| formula | space group | case | theory | result | observed |
|---|---|---|---|---|---|
| Al1 Mn2 Rh4 Si1 | R-3m | - | r2SCAN | mean atomic volume 13 A^3/atom | - |
| KNiO2 | C2/m | double counting: following, kelvin: 600 | PBEsol+DMFT at 600 K, paramagnetic | Eg (DMFT, paramagnetic) 0.3 eV; largest long-time local moment (z component, paramagnetic DMFT) 1.0 Bohr magnetons; maximum DMFT instantaneous local moment √⟨m_z²⟩ 1.36 Bohr magnetons | - |
| F2 Mn1 | P-31m | - | r2SCAN+U+rVV10 | calculated direct gap Eg^dir 3.65 eV | F2 Mn1 (rutile, P42/mnm): band gap = 9.0 eV |
| YFe3CoB | P6/mmm | - | r2SCAN | mean atomic volume 13 A^3/atom | - |
| Li10Zn2O7 | I-4m2 | - | r2SCAN | volumetric mass density 3.11 g/cm^3; formation energy ΔEcp relative to the most competing phases 35 meV/atom; cohesive energy (E_coh) 3.93 eV per atom | - |
| Hf1 O3 Sr1 | Im-3 | start: r²SCAN | G0W0@r2SCAN | smallest direct quasiparticle gap from G0W0 on top of r2SCAN 6.36 eV; r2SCAN-based G0W0 direct–fundamental gap difference 0.23 eV | Hf1 O3 Sr1 (Pnma): band gap = 6.1 eV (film, spectroscopic ellipsometry) |
| monoclinic Na2ZrCl6 | - | - | r2SCAN | mean atomic volume 26 A^3/atom | - |
| Ba1 Co4 O7 Sn1 | I-4 | - | r2SCAN+U | volumetric mass density 5.98 g/cm^3; formation energy ΔEcp relative to the most competing phases 14 meV/atom | - |
| Ni2MoO6 | P-31m | - | r2SCAN+U | mean atomic volume 10 A^3/atom | - |
| As2 Ni1 U1 | P4/nmm | - | r2SCAN | highest magnetic moment on any atom 2.18 Bohr magnetons; Js 0.00 T; Fermi-level spin polarization magnitude 0.0 %; energy of the lowest non-ferromagnetic order relative to the ferromagnetic state -13 meV per magnetic atom | - |
| F2 Rb1 Tl1 | Fd-3m | - | r2SCAN | ΔHf -2.3 eV per atom | - |
| vacancy-ordered double perovskite Rb2TeBr6 | Fm-3m | - | HSE06 | calculated direct gap Eg^dir 2.83 eV | - |
| F6 Ni1 Pd1 | R-3 | - | PBE | calculated direct gap Eg^dir 0.80 eV | - |
| AlPO4 | C2 | - | r2SCAN | ΔHf -2.8 eV per atom | AlPO4 (phase not stated): formation enthalpy = -1733.8 kJ/mol, or -2.9949 eV/atom (single crystal, 298 K) |
| Mn1 O4 Te1 | Cm | - | r2SCAN | net spin moment 0.7 Bohr magnetons per atom | - |
| As2 O2 Se3 Sr2 | C2 | - | r2SCAN | net spin moment 0.0 Bohr magnetons per atom | - |